Computed values

* LuNi4P2 (P42/mnm), (001) surface, 5.3 Å film: r²SCAN work function 4.2 eV
* HfMoO$_{5}$ (100) (Pmn2$_{1}$, no. 31), 9.6 Å film: PBE0@PBE calculated smallest direct gap 4.105 eV
* Ti4GeC3 (P-43m), As substituting for Ge, 1 in 4: r2SCAN+rVV10 calculated gap between filled and empty levels 0.000 eV
* ScY$_{2}$AlO$_{6}$ (11$\bar{2}$0) (P$\bar{6}$m2, no. 187), 7.1 Å film: r²SCAN electron affinity 1.6 eV
* alpha-trilithium nitride: GGA-PBEsol lattice constant a 3.608 Å, lattice constant c 3.846 Å [lab value: a = 3.652, c = 3.87 Å (hexagonal alpha-Li3N, X-ray diffraction)]
* ZrFe$_{6}$Si$_{5}$Ge (P$\bar{6}$m2, no. 187): DFT-LDA (remark: not the ground state) magnetic moment 0.5 μB/atom
* rhombohedral perovskite BiAlO$_{3}$ (11$\bar{2}$0), 5.4 Å film: PBE+D3(BJ) (remark: doubtful: it includes the strain energy of another functional's geometry) surface energy 1.2 J/m2
* ordered Cd$_{0.75}$Hg$_{0.25}$S$_{0.25}$Te$_{0.75}$ (R3m, no. 160): GGA-PBEsol bulk modulus 44 GPa
* ordered MgS$_{0.5}$Se$_{0.5}$ (C2/m, no. 12), neutral V$_{\mathrm{Se}}$ center, under -2.4% of biaxial strain in the (11-20) plane ({110} on the underlying cubic axes), 72-atom cell: HSE06@PBE calculated widest gap near the Fermi level 1.643 eV, calculated gap between filled and empty levels 1.643 eV
* Sc3Ga2N5 (I4/mmm): PET-OMAD-S (machine-learned potential) volume 11 Å³/atom
* PbCdSSe (11$\bar{2}$0) (P3m1, no. 156), 4.1 Å film: PET-MAD-S 1.6 (machine-learned potential) surface energy 0.3 J/m2
* zinc-blende InP (F-43m), (110) surface, 10.4 Å film: WC ionization potential 5.2 eV [lab value: ionisation energy = 5.85 eV ((110) face, photoemission)]
* BeGePAs (11$\bar{2}$0) (R3m, no. 160), 5.6 Å film: GGA-PBEsol work function 5.4 eV
* GeSb$_{2}$S$_{4}$ (R3m, no. 160), Ti$_{\mathrm{Sb}}$ center (site 1 of 2), 1 in 8: DFT-LDA substitution energy -2.8 eV
* Nb$_{3}$VO$_{8}$ (Immm, no. 71): r²SCAN density 5.504 g/cm³, mean distance to the nearest neighbour 2.000 Å, lattice constant a 6.065 Å, lattice constant b 6.727 Å, lattice constant c 6.768 Å, mean distance from Nb to its 6 nearest neighbours 2.026 Å
* Hg2AlIn3Se8 (C2): PET-OMAD-S (machine-learned potential) transverse speed of sound in a polycrystal 1.631 km/s, elastic Debye temperature 179.4 K